DFT results

We ran HSEsol on B1 ZnTe and found that its computed band gap is 0.00 eV. As measured, ZnTe (cubic, F-43m) has a band gap of 2.2 eV (298 K).
When CoMn (Cmmm, #65) (at 6 GPa) is calculated with PBEsol, the computed band gap is 0.00 eV.
We ran PBEsol on LiCu₂ (P6/mmm, #191) and found that its computed band gap is 0.00 eV.
When ordered In₀.₅Al₀.₅As (P3m1, #156) is calculated with HSE06, the computed band gap is 1.15 eV.
When LiLu₄AlSe₈ (F-43m, #216) is calculated with PBE, the computed band gap is 0.60 eV.
We ran HSE06@PBE on Ta₂O₅ (I4/mmm, #139) (at 5 GPa) and found that its computed band gap is 3.57 eV. As measured, Ta2O5 (phase not stated) at ambient pressure has a band gap of 4.0 eV (approximate).
We ran LDA on cubic SrTiO₃ (-1% (001) biaxial strain) and found that its computed band gap is 1.72 eV. Experiment gives unstrained SrTiO3 (Pm-3m) a band gap of 3.2 eV (bulk).
We ran PBE0 on TiSiC₂ (Cm, #8) (Pm-type order, 50% pairs of dissimilar atoms) and found that its computed band gap is 2.76 eV.
When Ca2ScNbO6 (P4/mmm) (on the lattice of Pb2ScNbO6) is calculated with PBE0, the computed band gap is 3.31 eV.
When rock-salt LiCl (+1.6% (110) biaxial strain) is calculated with GW (G0W0 from PBE), the computed band gap is 8.97 eV. Experiment gives unstrained LiCl (NaCl structure, Fm-3m) a band gap of 9.4 eV.
When CdTiH₃F₃ (Pmmm, #47) is calculated with revPBE, the computed band gap is 0.00 eV.
We ran GW (G0W0 from PBE) on 6H-SiC (P63mc) (+0.5% biaxial strain in the (0001) plane) and found that its computed band gap is 2.83 eV. Measurements on unstrained SiC (6H, P63mc) find a band gap of 2.86 eV (300 K).
We ran r2SCAN on CsLiTa2O6 (R3m) and found that its computed band gap is 2.88 eV.
We ran r2SCAN on body-centered cubic V (at 1.5 GPa) and found that its computed band gap is 0.00 eV. In the lab, V (Im-3m) at ambient pressure shows a band gap of 0 eV (a metal, no gap).
When GaB₂N₃ (Imm2, #44) is calculated with GW (G0W0 from PBEsol), the computed band gap is 4.17 eV.
We ran WC on fluorite HfO₂ (at 9 GPa) and found that its computed band gap is 4.04 eV. Experiment gives HfO2 (amorphous) at ambient pressure a band gap of 5.7 eV (electron energy loss spectroscopy).
When 3C-AlN is calculated with HSE06@PBE, the computed band gap is 4.62 eV. Experimentally, it has a band gap of 5.34 eV (zinc blende, indirect).
We ran PBE on GaAl4P5 (R3m) and found that its computed band gap is 1.53 eV.
We ran HSE03 on WMoCrN3 (R32) and found that its computed band gap is 0.00 eV.
When MgSiO3 (R3c) is calculated with GW (G0W0 from PBEsol), the computed band gap is 7.74 eV. When MgSiO3 (enstatite, Pbca) is measured, the band gap is 8.8 eV (300 K, normal-incidence specular reflectance).
When Cd2SeTe (R3m) (+2% biaxial strain in the (0001) plane) is calculated with PBE+D3(BJ), the computed band gap is 0.24 eV.
We ran LDA on Hf₃ZrNb₂N₆ (P3m1, #156) (-1% (0001) biaxial strain) and found that its computed band gap is 0.00 eV.
When Li₆CuCl₈ (Fm-3m, #225) is calculated with PBE, the computed band gap is 0.00 eV.
When Au₃Ag₂Sn (C2/m, #12) (+2.4% (001) biaxial strain) is calculated with PBE, the computed band gap is 0.00 eV.
We ran PBE+D3(BJ) on Al₈Te₂Se₅S (Pm, #6) (using the Ga₈Te₂Se₅S cell parameters) and found that its computed band gap is 0.77 eV.
We ran GW (G0W0 from PBE) on HfSiC₂ (P6₃mc, #186) (using the TiSiC₂ cell parameters) and found that its computed band gap is 1.23 eV.
We ran PBE on willemite-II Si₃N₄ and found that its computed band gap is 4.01 eV. In experiments on Si3N4 (amorphous), the band gap is 5.0 eV (298 K).
When AlB₃N₄ (Imm2, #44) (at 4 GPa) is calculated with PBEsol+D3, the computed band gap is 2.95 eV.
We ran SCAN on half-Heusler LiZnP (+0.75% strain applied along the [110] axis) and found that its computed band gap is 1.55 eV. In experiments on unstrained LiZnP (F-43m), the band gap is 2.04 eV (optical measurement at room temperature).
We ran r2SCAN on Al3Ga3As4P2 (Cm) and found that its computed band gap is 1.77 eV.
We ran revTPSS on Pb₂CoWS₆ (Fm-3m, #225) (at 8 GPa) and found that its computed band gap is 0.00 eV.
When Ba3Ge2 (P43212) is calculated with HSE06, the computed band gap is 0.89 eV.